Simulation summary

## AgAlTe$_2$ in I$\bar{4}$2d
rev-vdW-DF2 results
unit-cell parameter a: 6.365 Å
length of lattice vector c: 12.153 Å
experiment: a = 6.309, c = 11.85 Å (chalcopyrite, 298 K)

## orthorhombic Sb$_2$Se$_3$
r2SCAN+D3 results
longitudinal velocity of sound: 2.78 km s⁻¹
shear-wave speed: 1.56 km s⁻¹
θ$_D$: 165 K
experiment: Debye temperature = 240 K (orthorhombic)

## 2MC-IO$_7$Sb$_5$, on the r2SCAN+rVV10 structure
HSE06 results
computed electronic band gap: 3.6 eV
experiment: optical gap = 3.3 eV (2MC, single crystal, 298 K, optical absorption edge)

## α-BW in I4$_1$/amd
BLYP results
unit-cell parameter a: 3.174 Å
length of lattice vector c: 17.186 Å
experiment: a = 3.116, c = 16.91 Å

## Heusler Fe$_2$SnV
BLYP results
atomic volume: 14 Å³ per atom
experiment: volume = 13.23 Å³/atom (diffraction)

## L12 LaPd3 in Pm-3m
PBEsol results
unit-cell parameter a: 4.150 Å
experiment: a = 4.225 Å (diffraction)

## cubic BH$_4$Rb in F$\bar{4}$3m
RPBE results
unit-cell parameter a: 7.303 Å

## cristobalite-type BO$_4$P
revPBE results
atomic volume: 11 Å³ per atom
experiment: volume = 10.38 Å³/atom (diffraction)

## AlCNb$_2$ MAX phase
HSE06 results
B$_0$: 184 GPa
experiment: bulk modulus = 208 GPa (anvil cell compression)

## Cs$_2$Ge$_3$MgSe$_8$ in P2$_1$2$_1$2$_1$
vdW-DF-cx results
atomic volume: 30 Å³ per atom
experiment: volume = 30.95 Å³/atom (293 K, diffraction)

## B$_4$W in P6$_3$/mmc
optB86b-vdW results
ΔH$_f$: -0.2 eV atom⁻¹

## Ni2Si in Pnma
HSE06 results
unit-cell parameter a: 5.100 Å
b-axis lattice constant: 3.638 Å
length of lattice vector c: 6.925 Å
experiment: a = 7.061, b = 4.992, c = 3.741 Å (orthorhombic Co2Si-type, 300 K, Pbnm setting, powder x-ray diffraction, on the paper's own axes)

## Na$_2$O$_{12}$Se$_4$Zn$_3$ in C2/c
HSE06+D3 results
ΔH$_f$: -1.3 eV atom⁻¹

## AuLaSb$_2$ in P4/nmm
r2SCAN0 results
atomic volume: 26 Å³ per atom
experiment: volume = 25.66 Å³/atom (diffraction)

## L12 ZrRh3 in Pm-3m
BLYP results
elastic stiffness coefficient c$_{33}$: 277 GPa
elastic stiffness coefficient c$_{44}$: 114 GPa
elastic stiffness coefficient c$_{66}$: 114 GPa

## rock-salt NTi in Fm$\bar{3}$m
HSE06 results
θ$_D$: 967 K
experiment: Debye temperature = 636 K (B1, calorimetric, computed per mole of metal atoms only, low-temperature specific heat)

## Ge$_3$Ti$_5$ in P6$_3$/mcm
r2SCAN results
ΔH$_f$: -0.8 eV atom⁻¹
experiment: formation enthalpy = -558 kJ/mol, or -0.723 eV per atom (give or take 0.052, by the third law with an estimated entropy, at 298 K, by Knudsen effusion mass spectrometry)

## PRe$_2$ in Pnma
PBE results
atomic volume: 14 Å³ per atom
experiment: volume = 13.62 Å³/atom (diffraction)

## Pt2Si in I4/mmm
rev-vdW-DF2 results
ΔH$_f$: -0.7 eV atom⁻¹
experiment: formation enthalpy = -190 kJ/mol (298.15 K, calorimetry)

## CeO$_4$V in I4$_1$/amd
r2SCAN+U results
unit-cell parameter a: 7.409 Å
length of lattice vector c: 6.483 Å
experiment: a = 7.354, c = 6.488 Å (diffraction)

## La$_2$O$_2$Te in I4/mmm
r2SCAN+D4 results
unit-cell parameter a: 4.120 Å
length of lattice vector c: 13.095 Å
experiment: a = 4.113, c = 13.08 Å (diffraction)

## β-Na2S2 in P63/mmc
PBE results
atomic volume: 23 Å³ per atom
experiment: Na2S2 (R-3m): volume = 26.23 Å³/atom (diffraction)

## tetragonal C$_2$Gd
PBE results
atomic volume: 15 Å³ per atom

## tetragonal F$_2$HK
r2SCAN results
cohesion energy: 3.66 eV atom⁻¹

## C16 NiZr$_2$
r2SCAN+D4 results
magnetic moment per atom: 0.0 Bohr magnetons per atom

## ZnB12O14(OH)10 in P21/c, on the r2SCAN+rVV10 structure
HSE06 results
computed electronic band gap: 7.9 eV

## half-Heusler LuPtBi in F-43m
r2SCAN+rVV10 results
atomic volume: 24 Å³ per atom

## rock-salt LaN
optB88-vdW results
ΔH$_f$: -1.5 eV atom⁻¹
experiment: formation enthalpy = -72 kcal/mol (298 K)

## InBr in Cmcm
PBEsol results
unit-cell parameter a: 4.472 Å
b-axis lattice constant: 12.033 Å
length of lattice vector c: 4.497 Å
experiment: a = 4.46, b = 12.39, c = 4.73 Å (diffraction, on the paper's own axes)

## B$_4$Mn$_3$ in Immm
vdW-DF3-opt2 results
ΔH$_f$: -0.4 eV atom⁻¹
experiment: formation enthalpy = -236.4 kJ/mol (orthorhombic, 298 K)

## γ-O$_3$W, on the r2SCAN structure
DD-r2SCANH with spin-orbit coupling results
computed electronic band gap: 3.4 eV
experiment: band gap = 2.6 eV (bulk)

## diamond-cubic Ge in Fd-3m
optB88-vdW results
remark: the same as without the splitting, since it has no polar mode
NAC-corrected ω$_{max}$ at Γ: 272 cm-1
experiment: zone-centre LO phonon = 300 cm⁻¹ (298 K, Raman)